Computed values

Crystal; Symmetry; System; Functional; Remark; Result; experimental value
iridium ruthenium chloride (IrRuCl6); -; freestanding sheet, +1% uniaxial strain along a shortest lattice vector; PW91; -; "DOS within ~0.2 eV of EF 0.867 states/eV per atom; electron spin polarization in an energy window around EF -93.08 %; maximum local spin moment 0.682 Bohr magnetons"; -
intermetallic ZrAg5Sn2; Pmm2, No. 25; -; MACE-MPA-0 (machine-learned potential); -; E_f -0.06 eV atom⁻¹; -
Bi2Ca4NP; Amm2, No. 38; -; PBEsol; -; DOS within ~0.2 eV of EF 0.222 states/eV per atom; -
indium gallium telluride (InGaTe2); P63mc, No. 186; -; PBE+D3; doubtful: the gap is so narrow that the bands may be crossed or inverted; calculated lowest direct band-gap energy E_dir 0.246 eV; -
Li4AgF5; R-3m; +2% biaxial strain in the (0001) plane; PBE; -; calculated band gap Eg 2.17 eV; -
intermetallic MoPb2; P6222, No. 180; -; MACE-MPA-0 (machine-learned potential); -; wavenumber of the lowest-lying optical phonon at the Brillouin zone centre (negative if imaginary) 40.98 1/cm; -
PbSSeZn; P3m1, No. 156; -; PBE+U; -; volume 28.1 Å³ per atom; -
HfMoN2; P-6m2; +1.5% biaxial strain in the (11-20) plane; optB88-vdW; -; "DOS within ~0.2 eV of EF 0.649 states/eV per atom; total energy per atom referenced to zero strain 7.761 meV atom⁻¹; mean in-plane stress σ∥ (positive = tensile) 7.377 GPa"; -
indium vanadium cobalt hydride (InV2CoH6); Amm2, No. 38; -; PET-OMat-S (machine-learned potential); -; E_f 0.10 eV atom⁻¹; -
indium aluminum nitride (In5AlN6); P31m, No. 157; -; LDA; -; calculated lowest direct band-gap energy E_dir 0.380 eV; -
MnVP2; P-3m1; -; PW91; -; "DOS within ~0.2 eV of EF 0.770 states/eV per atom; Fermi velocity averaged over the Fermi surface 2.436 10⁵ m/s; electron spin polarization in an energy window around EF -0.77 %; maximum local spin moment 1.684 Bohr magnetons"; -
GeSiSn2; Pm, No. 6; -3% uniaxial strain along [001], other dimensions held; MACE-MPA-0 (machine-learned potential); -; "total energy per atom referenced to zero strain 8.121 meV atom⁻¹; axial stress under uniaxial loading (tensile positive) -3.200 GPa"; -
Hg2IP; R3m, No. 160; -; PBEsol; -; E_f -0.11 eV atom⁻¹; -
zinc-blende GaN; -; +0.5% uniaxial strain along [111]; MACE-MPA-0 (machine-learned potential); without LO-TO splitting; highest Γ-point phonon frequency 497 1/cm; unstrained GaN (F-43m): highest zone-centre phonon = 552 cm⁻¹
TaNbC2; P-6m2; +1.5% biaxial strain in the (0001) plane, other dimensions held; PBE; -; "DOS within ~0.2 eV of EF 0.882 states/eV per atom; total energy per atom referenced to zero strain 10.17 meV atom⁻¹; mean in-plane stress σ∥ (positive = tensile) 9.088 GPa"; -
GeO2; P6422, No. 181; -; PBEsol; -; calculated band gap Eg 2.98 eV; GeO2 (rutile, P42/mnm): band gap = 4.68 eV (10 K, optical absorption)